Simulation summary

With r2SCAN meta-GGA, we obtain for potassium hexafluoroarsenate in R-3 (-3% axial strain in the [0001] direction) (remark: without LO-TO splitting) an ω_max(Γ) of 680 cm-1. In experiments on unstrained KAsF6 (R-3), the highest zone-centre phonon is 703 cm⁻¹ (powder, infrared absorption).